Simulation summary

formula  space group  case  method  volume [Å³ per atom]  measured
MgTe  P3̄m1  -  r2SCAN+D3(BJ)  33  MgTe (P63mc): volume 33.00 Å³/atom (diffraction)
Pb4Cd2Te5Se  C2/m  -1% biaxial strain in the (001) plane  PBEsol  30  -
C₆H₁₆ClN  P31c  at 2 GPa  rVV10  8  C6H16ClN (P31c) at ambient pressure: volume 8.60 Å³/atom (120 K, diffraction)
C₁₂H₂₄N₂S₂  P1̄  -  r2SCAN+D3(BJ)  9  -